Calculated properties

| Formula | Symmetry | System | measured | Functional | Remark | Result |
|---|---|---|---|---|---|---|
| CsSbP2O8 | P-3, trigonal | +1.6% axial strain in the [0001] direction | unstrained CsSbP2O8 (P-3): a = 4.825, c = 9.226 Å (293 K, diffraction) | PBEsol | - | cell parameter a 4.840 angstrom; lattice constant c 9.355 angstrom; density ρ 3.890 g/cm^3; ⟨dNN⟩ 1.708 angstrom; shortest Cs–neighbor distance in the first coordination shell 3.140 angstrom; longest Cs–neighbour distance in the first coordination sphere 3.140 angstrom |
| ordered BaHf0.5Ti0.5O3 | Fm-3m, cubic | - | - | PBEsol | - | mean atomic volume 13.4 A^3/atom |
| CTi3O8 | P3m1, trigonal | - | - | PBE | - | mean atomic volume 20.2 A^3/atom |
| cubic SnTe | - | - | Poisson's ratio = 0.3 (ultrasonic pulse echo) | PBEsol | doubtful | Poisson's ratio (Voigt–Reuss–Hill average) 0.232 |
| ZrSiO4 | Cmmm, orthorhombic | - | ZrSiO4 (zircon, tetragonal, I41/amd): highest zone-centre phonon = 1008 cm⁻¹ (Raman spectroscopy) | PBE | without LO-TO splitting | highest optical phonon frequency at Γ 813 cm-1 |
| PtCoSi4 | R-3m | at 16 GPa | - | LAK | - | mean atomic volume 13.2 A^3/atom |
| Na5InSe2S2 | P2_1, monoclinic | - | - | PBE0@PBE | - | calculated lowest direct band-gap energy E_dir 3.368 eV |
| MgCdPI | P3m1, trigonal | +0.5% equibiaxial strain in (0001) | - | PET-OMAD-S+D3(BJ) (machine-learned potential) | - | mean atomic volume 29.0 A^3/atom |
| MoRu2Al | Fm-3m | - | - | PBE | - | C44 109.5 GPa; Poisson's ratio (Voigt–Reuss–Hill average) 0.342; polycrystalline P-wave velocity 6.145 km/s; aggregate shear-wave velocity VS 3.009 km/s; θD from elastic constants 414.6 K |
| CSnO4 | R-3m, rhombohedral | under 8 GPa pressure | - | LDA | - | calculated energy band gap 0.00 eV |
| TaIrO4 | Cmmm, orthorhombic | - | - | RPBE | doubtful: it includes the strain energy of another functional's geometry | heat of formation -1.59 eV atom⁻¹ |
| Ge3CO8 | C2, monoclinic | constrained to the Si3CO8 lattice | - | PBE | - | calculated energy band gap 3.46 eV |
| α-quartz SiO2 | P3_121, trigonal | -1% equibiaxial strain in (0001) | - | Vashishta (force field) | - | strain-induced change in total energy 0.604 meV per atom; average in-plane stress (σxx + σyy)/2 (tensile > 0) -0.782 GPa |
| KIn2CSb | P4mm, tetragonal | +3% equibiaxial strain in (001) | - | r2SCAN | - | cell parameter a 4.742 angstrom; lattice constant c 6.432 angstrom; density ρ 4.621 g/cm^3; ⟨dNN⟩ 2.626 angstrom; shortest In–neighbor distance in the first coordination shell 2.392 angstrom; longest In–neighbour distance in the first coordination sphere 2.392 angstrom |
| TiW3CN3 | P3m1, trigonal | - | - | PET-OMat-S (machine-learned potential) | - | bulk elastic modulus 322 GPa |
| ordered Sn0.25Ge0.25Si0.5O2 | P3, trigonal | under 4 GPa pressure | - | PBEsol+D3(BJ) | - | CBM effective mass 0.68 mₑ |
| In2S3 | Imm2, orthorhombic | - | - | PBEsol+D3 | doubtful: it includes the strain energy of another functional's geometry | relative energy E_rel (reference: I41/amd structure) 67.31 meV per atom |
| skutterudite IrSb3 | - | - | - | PBE | - | Hill shear modulus 60.16 GPa; VRH-averaged elastic modulus E 149.9 GPa; C11 195.4 GPa; C12 49.62 GPa; C44 52.91 GPa; Poisson's ratio (Voigt–Reuss–Hill average) 0.246 |
| ordered Ba0.5Ca0.5Hf0.5Ti0.5O3 | I-4, tetragonal | -1.5% equibiaxial strain in (001) | - | MACE-MPA-0 (machine-learned potential) | - | strain-induced change in total energy 5.365 meV per atom; average in-plane stress (σxx + σyy)/2 (tensile > 0) -4.377 GPa |
| Pb2ZrTiO6 | I4mm | - | - | PBEsol | - | harmonic mean of the directional hole effective masses 0.496 mₑ |
| wurtzite CdSe | P63mc | - | shear modulus = 15.3 GPa, Young's modulus = 50 GPa, C11 = 74.1 GPa (hexagonal, single crystal, constant electric field), C12 = 45.2 GPa (single crystal, 298 K), C13 = 39.3 GPa (hexagonal, point group 6mm, single crystal), C33 = 81.7 GPa (hexagonal, 298 K, ultrasound) | PBE+SOC | - | Hill shear modulus 14.67 GPa; VRH-averaged elastic modulus E 39.66 GPa; C11 65.39 GPa; C12 37.24 GPa; C13 30.69 GPa; C33 73.59 GPa |
| diamond cubic Sn | - | - | Debye temperature = 210 K (gray, calorimetric, low-temperature limit); Sn (I41/amd): Vickers hardness = 5 kgf/mm², longitudinal speed of sound = 3.3 km/s (293 K), transverse speed of sound = 1.67 km/s (polycrystal, 295 K); Sn (tetragonal, I41/amd): Poisson's ratio = 0.33 (298 K) | r2SCAN | - | Poisson's ratio (Voigt–Reuss–Hill average) 0.260; Vickers hardness (empirical model) 3.755 GPa; polycrystalline P-wave velocity 3.709 km/s; aggregate shear-wave velocity VS 2.112 km/s; θD from elastic constants 212.9 K |
| Zn2Ni3O5 | R-3m, rhombohedral | AFM, alternating (11-20) planes | - | PBEsol+U | doubtful: it includes the strain energy of another functional's geometry | total energy minus that of the run with ferromagnetic starting moments 4.93 meV per Ni atom |
| NaNbS3 | R3c, rhombohedral | - | - | PBEsol | - | harmonic mean of the directional hole effective masses 0.813 mₑ |